## GeSi3O8 (C2), biaxially strained by +2% in the (001) plane, cell otherwise fixed
RPBE results
hole mass (harmonic mean over directions): 2.463 m_e

## gamma-TeO2, biaxially strained by +2% in the (100) plane
DFT-PBE results
hole mass (harmonic mean over directions): 3.362 m_e
energy relative to the unstrained cell: 1.130 meV/atom
mean in-plane stress, positive in tension: 0.756 GPa

## GaAlN2 (gallium aluminum nitride) (P3m1), +2% strain along [1-100], no Poisson relaxation
PBEsol+D3 results
hole mass (harmonic mean over directions): 0.597 m_e

## CuPt-ordered AlInP2 (R3m), biaxially strained by -3.6% in the (0001) plane
DFT-PBEsol results
hole mass (harmonic mean over directions): 0.262 m_e
energy relative to the unstrained cell: 31.11 meV/atom
mean in-plane stress, positive in tension: -6.290 GPa

## Sn2ZrTiO6 (tin zirconium titanium oxide) (P4/mmm)
DFT-PBE results
hole mass (harmonic mean over directions): 0.372 m_e

## α-PbCsBr3, biaxially strained by +0.75% in the (001) plane
DFT-PBE results
hole mass (harmonic mean over directions): 0.183 m_e
energy relative to the unstrained cell: 0.636 meV/atom
mean in-plane stress, positive in tension: 0.339 GPa
measured: unstrained PbCsBr3 (Pnma): hole mass 0.24 m_e (single crystal, angle-resolved photoelectron spectroscopy)

## B2 KI, biaxially strained by +1.6% in the (110) plane
DFT-PBEsol results
hole mass (harmonic mean over directions): 0.786 m_e
energy relative to the unstrained cell: 1.387 meV/atom
mean in-plane stress, positive in tension: 0.362 GPa

## Ge3Si3N8 (R3)
DFT (LDA) results
remark: doubtful
hole mass (harmonic mean over directions): 1.455 m_e

## InGa4As5 (indium gallium arsenide) (I-4)
DFT-r2SCAN results
hole mass (harmonic mean over directions): 0.101 m_e

## ZnCdSSe (P3m1)
DFT-r2SCAN results
hole mass (harmonic mean over directions): 0.393 m_e

## WMoTe4 (tungsten molybdenum telluride) (P-3m1), biaxially strained by -0.8% in the (0001) plane
DFT (LDA) results
hole mass (harmonic mean over directions): 0.576 m_e

## Mg2Cd2CaZnSe6 (Cm)
DFT-r2SCAN results
hole mass (harmonic mean over directions): 0.584 m_e

## Al4SbAs3 (Amm2)
DFT-PBEsol results
hole mass (harmonic mean over directions): 0.221 m_e

## Sn2ScNbO6 (tin scandium niobium oxide) (P4/mmm)
DFT-PBE results
remark: doubtful
hole mass (harmonic mean over directions): 0.376 m_e

## Si2GeN4 (P21/m), ε_[100] = +2%, uniaxial
GLLB-SC results
hole mass (harmonic mean over directions): 1.238 m_e

## CsSrCl3 (cesium strontium chloride) (Cmcm), biaxially strained by +1.5% in the (100) plane
DFT-PBEsol results
hole mass (harmonic mean over directions): 1.766 m_e
energy relative to the unstrained cell: 1.140 meV/atom
mean in-plane stress, positive in tension: 0.646 GPa